Simulation summary

## Mg2Y4Ge3Sb (No. 38)
r2SCAN+rVV10 results
remark: doubtful: it includes the strain energy of another functional's geometry
enthalpy of mixing ΔH_mix from the P4/mbm end members MgY2Ge2 and MgY2Sb2: 36.49 meV atom⁻¹

## InTe (No. 140), (101) facet, film thickness 8.1 Å
HSEsol results
calculated energy gap: 0.60 eV
expt.: bulk InTe (tetragonal TlSe-type, I4/mcm): band gap = 0.4 eV (77 K, scanning tunnelling spectroscopy)

## face-centered cubic Co, (110) facet, film thickness 5.0 Å
LDA results
net spin moment: 1.67 Bohr magnetons per atom

## MgCdS2, (11-20) film, about 8 Å thick ({110} on the underlying cubic axes)
r2SCAN results
valence band maximum below the vacuum level: 6.57 eV

## φ-AgIn2 (I4/mcm), (101) surface, 8.9 Å film
r2SCAN results
work function φ: 4.01 eV

## WMoSe3Te (P3m1), neutral Se vacancy (site 5 of 6), 36-atom cell, from the pure elements
MACE-MPA-0 (machine-learned potential) results
remark: doubtful: it includes the strain energy of another functional's geometry
defect formation enthalpy ΔH_f: 2.72 eV

## ZrMoTe4 (P21/m), neutral Te vacancy (site 1 of 4), 24-atom cell, from the pure elements
PET-MAD-S 1.6 (machine-learned potential) results
remark: doubtful: it includes the strain energy of another functional's geometry
defect formation enthalpy ΔH_f: 3.38 eV

## Sr5CdO6 (No. 47)
PBEsol results
average volume per atom: 16.2 Å³/atom

## TiTaGe2Si2 (C2), (100) surface, 4.2 Å film
r2SCAN results
near-Fermi-level density of states (DOS, window half-width ≈ 0.2 eV): 0.434 states/eV per atom

## SnGe2SeTe2 (No. 156), (11-20) facet, film thickness 4.2 Å
PBEsol results
electron affinity (EA): 3.97 eV

## GaTaC2 (No. 160), (11-20) facet, film thickness 5.2 Å
PBE results
electron affinity (EA): 3.87 eV

## Mg2Zn2Si4P3N5 (No. 1)
r2SCAN results
remark: doubtful: it includes the strain energy of another functional's geometry
ΔE_f: -0.79 eV atom⁻¹

## Ta2Nb4C3 (P-3m1), Mn substituting for Ta, 25% Mn
PBEsol results
near-Fermi-level density of states (DOS, window half-width ≈ 0.4 eV): 0.507 states/eV per atom
electron spin polarization in an energy window around E_F: 4.40 %
total magnetic moment per cell: 0.852 μ_B
largest atomic spin magnetic moment: 1.050 μ_B

## Ge2Si3 (C2/m), In substituting for Ge (next to 3 Ge and 1 Si), 1 in 12
r2SCAN results
substitution energy E_sub: 0.91 eV

## Hf3S3Te2Se (No. 157), two-dimensional (2D) nanosheet, number of layers: 2
r2SCAN results
valence band maximum below the vacuum level: 5.09 eV

## HfZrS4 (No. 12)
HSE06@PBE results
calculated energy gap: 1.66 eV

## Mg3ZnO4 (No. 47), neutral vacancy on the O sublattice (site 2 of 3), 32-atom cell, μ_i = μ_i(pure element)
PBE+D3 results
remark: doubtful: it includes the strain energy of another functional's geometry
defect formation enthalpy ΔH_f: 5.76 eV

## SnSi6Ge7 (R3), Bi substituting for Ge (site 3 of 3), 1 in 21
LDA results
remark: doubtful: it includes the strain energy of another functional's geometry
substitution energy E_sub: 1.59 eV

## MgCd2SeTe2 (No. 156), (11-20) facet, film thickness 6.7 Å
PBEsol+D3 results
remark: doubtful: it includes the strain energy of another functional's geometry
surface energy γ: 0.53 J/m^2

## Hf4N3 (I4/mmm), (100) surface, 11.2 Å film
PBEsol results
surface energy γ: 1.77 J/m^2

## In3AlGaP5 (No. 8), (010) facet, film thickness 8.1 Å
PBEsol results
valence band maximum below the vacuum level: 5.38 eV

## Cd2Hg8S8TeSe (No. 6)
r2SCANh results
remark: doubtful: the step to a band edge, which was taken from another method's bands, may not hold here
calculated energy gap: 0.26 eV

## GaAlS3 (No. 12)
PET-MAD-S 1.6 (machine-learned potential) results
lowest Γ-point phonon frequency excluding acoustic modes (imaginary reported as negative): -31.72 cm-1

## W4S7Se (No. 6)
PBE+D3(BJ) results
cell parameter a: 5.485 Å
cell length b: 3.168 Å
unit-cell edge length c: 12.23 Å
cell angle beta (conventional cell): 90.02 degrees